| formula | space group | system | method | remark | result | measured |
|---|---|---|---|---|---|---|
| Zr4ZnGaC2 | P-6m2 | Nb substituting for Zr (site 1 of 2), 1 in 16 | r²SCAN | - | length of lattice vector a 3.314 Å; lattice constant c 14.18 Å; mean distance between the dopant and its 3 nearest neighbours 2.184 Å; volume change per atom -1.093 % | - |
| La4AgIn | P4/mmm | (110) surface, 11.1 Å film | HSEsol | doubtful: it includes the strain energy of another functional's geometry | surface formation energy 0.76 J m-2 | - |
| ZrRhPdAu | Pmmm | neutral Pd vacancy, 32-atom cell | PBEsol | doubtful: the average over energy may be far from the value at the Fermi level itself, and can even change the other way | density of states within about 0.4 eV of the Fermi energy 0.390 states/eV per atom | - |
| TaNb3Mo4 | P2/m | - | SG4 | - | average volume per atom 16.3 A^3/atom | - |
| AlIn3O6 | Cm | - | r²SCAN | - | formation enthalpy -2.09 eV per atom | - |
| AgInSe2 | R-3m | - | PBEsol | - | density of states within about 0.4 eV of the Fermi energy 0.355 states/eV per atom | - |
| Zr8OsRu | P-1 | - | LDA | doubtful: it includes the strain energy of another functional's geometry | formation enthalpy -0.23 eV per atom | - |
| TaNbMo4P6 | P-6m2 | As substituting for P (next to 3 Mo and 3 Ta), 1 in 18 | r2SCAN+SOC | doubtful: it includes the strain energy of another functional's geometry | substitution energy E_sub 0.87 eV | - |
| HfTa4Nb2C7 | P-1 | neutral Nb monovacancy (V_Nb), 28 atoms/cell | HSE06 | - | density of states within about 0.4 eV of the Fermi energy 0.202 states/eV per atom | - |
| Y2SnC | P63/mmc | (11-20) surface, 3.6 Å film | LDA | doubtful | density of states within about 0.2 eV of the Fermi energy 0.180 states/eV per atom | - |
| Sc5MnCu4(110) | P4/mmm | 4.5 Å thick film | r²SCAN | - | density of states within about 0.2 eV of the Fermi energy 0.842 states/eV per atom; degree of spin polarisation around EF -12.27 %; maximum site-projected spin moment 3.698 μ_B | - |
| MnAl2O4 spinel | Fd-3m | - | PBEsol | not the ground state; doubtful: two programs disagree under PBEsol | elastic stiffness c12 159.6 GPa; VRH Poisson's ratio 0.320; longitudinal acoustic velocity (polycrystalline average) 8.503 km s⁻¹ | C12 164.8 GPa (single crystal, Brillouin scattering) |
| RbRuCl6 | R-3m | F substituting for Cl (F_Cl), substituted fraction x = 1/24 | r2SCAN+D3(BJ)-ATM | - | substitution energy E_sub -1.50 eV | - |
| MgPd3P | P2_1/m | - | PBEsol | - | density of states within about 0.2 eV of the Fermi energy 0.419 states/eV per atom; isotropic shear modulus μ (Hill approximation) 33.29 GPa; E_Hill 91.92 GPa; VRH Poisson's ratio 0.381; longitudinal acoustic velocity (polycrystalline average) 4.616 km s⁻¹; transverse sound velocity vt of the polycrystalline aggregate 2.027 km s⁻¹ | - |
| La2IrRhAu | Pm | - | PBEsol | - | transverse sound velocity vt of the polycrystalline aggregate 1.432 km s⁻¹; Debye temperature ΘD from the average sound velocity 170.7 K | - |
| Cu2P | - | (111) film, about 12 Å thick, with Pd for the outermost Cu | HSE06 | - | calculated band-gap energy 0.00 eV | - |